First-principles data

- Sn3TeSSe4 [Cm, no. 8]: PET-OMat-S (machine-learned potential) (remark: doubtful: it relaxed to a cell whose proportions differ from the given one's by over 8%) V/N 29.8 A^3/atom
- TiHfSr3O7 [I4mm, no. 107]: HSE06 theoretical energy band gap 3.34 eV
- AlGaIn2O6 [R3, no. 146], +1.6% biaxial strain parallel to (0001), zero out-of-plane strain: PBE strain-induced change in total energy 7.527 meV/atom, mean biaxial stress (tension positive) 6.889 GPa
- zirconium diphosphide [Pnma, no. 62]: r2SCAN V/N 16.8 A^3/atom; vs expt.: volume = 16.69 Å³/atom (diffraction)
- LiAgCl3 [R3c]: PBEsol (remark: doubtful: it includes the strain energy of another functional's geometry) ΔH_f -0.96 eV atom⁻¹
- AlGaInAs3 [P3m1, no. 156]: PBEsol (remark: without LO-TO splitting) ω_max(Γ) 358 cm^-1
- Ni4CoMn3 [Cmmm, no. 65], -0.8% isotropic strain within the (001) plane: PET-OMat-S (machine-learned potential) strain-induced change in total energy 1.331 meV/atom, mean biaxial stress (tension positive) -2.259 GPa
- Y4AsO4Cl [P2/m], +1% uniaxial strain along [010]: r2SCAN effective mass of electrons 0.72 m_0
- Ba2SbNbS6 [P-3m1]: PBEsol ΔH_f -1.22 eV atom⁻¹
- anti-Ruddlesden-Popper Ca4P2O, +2.25% isotropic strain within the (110) plane: WC hole effective mass (harmonic mean over directions) 0.412 m_0
- VMoS4, isolated sheet, +2% in-plane uniaxial strain perpendicular to the shortest lattice vector, other dimensions fixed: vdW-DF D(E) averaged from about 0.2 eV below to about 0.2 eV above E_F 0.561 states/eV per atom, strain-induced change in total energy 3.881 meV/atom, in-plane uniaxial stress (+ tensile, − compressive) 1.960 N/m
- GaInAsSb [Pm, no. 6], -4.5% isotropic strain within the (010) plane: PBEsol longest As–X distance (X = first-shell neighbor) 2.623 Å, lattice strain perpendicular to the (010) planes 3.820 %
- Cd2ZnS3 [P3m1]: LDA V/N 22.4 A^3/atom
- L12 GaFe3: PBE single-crystal elastic constant C12 158.4 GPa, single-crystal elastic constant C44 120.0 GPa, maximum site-projected spin moment 2.380 μB, polycrystalline Poisson's ratio ν (Hill average) 0.347; vs expt.: GaFe3 (Fm-3m): ordered moment = 2.5 μB (for Fe)
- LaRu4P12 [Im-3], +1% uniaxial strain along [001], other dimensions held: r2SCAN average nearest-neighbor distance ⟨d_NN⟩ 2.364 Å, shortest center-to-vertex distance in the Ru coordination polyhedron 2.368 Å, longest Ru–X distance (X = first-shell neighbor) 2.378 Å
- MoReSe4, sheet, -1% biaxial strain in its plane: PET-OMAD-S (machine-learned potential) strain-induced change in total energy 2.579 meV/atom, avg. in-plane σ_2D (tension > 0) -1.365 N/m
- ZrHfSr2O6 [Pmm2, no. 25]: MACE-MPA-0 (machine-learned potential) arithmetic mean of the Voigt and Reuss shear moduli 60.02 GPa, E_VRH 157.8 GPa, polycrystalline Poisson's ratio ν (Hill average) 0.315, polycrystalline P-wave velocity 5.998 km/s, transverse sound velocity v_t of the polycrystalline aggregate 3.120 km/s, Θ_D (elastic) 425.6 K
- perovskite sodium trifluorozincate, +3% biaxial strain parallel to (001), zero out-of-plane strain: PBEsol strain-induced change in total energy 9.969 meV/atom, mean biaxial stress (tension positive) 4.682 GPa
- rhombohedral elemental antimony, +1.2% isotropic strain within the (0001) plane: r2SCAN strain-induced change in total energy 2.858 meV/atom, mean biaxial stress (tension positive) 1.174 GPa
- AuNb [P4/mmm, no. 123]: PBEsol D(E) averaged from about 0.2 eV below to about 0.2 eV above E_F 0.986 states/eV per atom, mean Fermi speed 5.152 10⁵ m/s
- Zr4Pb4C5Ge3 [P3m1]: rev-vdW-DF2 ΔH_f 0.60 eV atom⁻¹
- CdPbSSe [R3m, no. 160], -1.5% isotropic strain within the (0001) plane: r2SCAN+rVV10 hole effective mass (harmonic mean over directions) 0.491 m_0, strain-induced change in total energy 4.105 meV/atom, mean biaxial stress (tension positive) -1.698 GPa
- B2Nb2SO7 [Cm, no. 8], -3% biaxial strain parallel to (010), zero out-of-plane strain: PBEsol average nearest-neighbor distance ⟨d_NN⟩ 1.577 Å, shortest center-to-vertex distance in the S coordination polyhedron 1.841 Å, longest S–X distance (X = first-shell neighbor) 1.841 Å
- Ti3C2Ge [P63/mmc, no. 194], -2% [1-100] uniaxial strain: PET-OMAD-S (machine-learned potential) strain-induced change in total energy 4.236 meV/atom, stress along the uniaxial loading direction (positive for tension) -5.710 GPa
- ordered Ta0.25Nb0.75N [P-6m2, no. 187], -1.6% [11-20] uniaxial strain: PET-MAD-S 1.6 (machine-learned potential) V/N 10.6 A^3/atom
- LiVF4 [I41md], +1.2% biaxial strain in the (100) plane: PBEsol net spin moment 0.33 Bohr magnetons per atom
- hexagonal cadmium(II) telluride [P63mc, no. 186], +1% [1-100] uniaxial strain: Stillinger-Weber (force field) V/N 34.6 A^3/atom; vs expt.: unstrained CdTe (F-43m): volume = 34.01 Å³/atom (diffraction)
- SnMg2SiN4 [I-4, no. 82]: r2SCAN lowest ω_opt(Γ) (< 0 if imaginary) 235.5 cm^-1, one-third of the trace of the high-frequency dielectric tensor 4.807, direction-averaged n(0) 2.193, optical anisotropy Δn (n_e − n_o) 0.083
- Al2AgPtRu2 [P4mm, no. 99]: SevenNet-0 (machine-learned potential) (remark: doubtful: it relaxed to a cell whose proportions differ from the given one's by over 8%) lowest ω_opt(Γ) (< 0 if imaginary) 64.04 cm^-1
- MgSiO3 [Pbcn], -1.5% biaxial strain in the (010) plane: rigid-ion Morse (force field) strain-induced change in total energy 3.372 meV/atom, mean biaxial stress (tension positive) -3.321 GPa
- ordered Sn0.5Ge0.5O2 [Pmn21, no. 31], +1.12% shear deformation between [001] and [100]: PBE average nearest-neighbor distance ⟨d_NN⟩ 1.961 Å, shortest center-to-vertex distance in the Sn coordination polyhedron 2.041 Å, longest Sn–X distance (X = first-shell neighbor) 2.108 Å
- GaB5N3P3 [Amm2, no. 38], P = 1 GPa: GFN1-xTB (tight binding) D(E) averaged from about 0.4 eV below to about 0.4 eV above E_F 0.047 states/eV per atom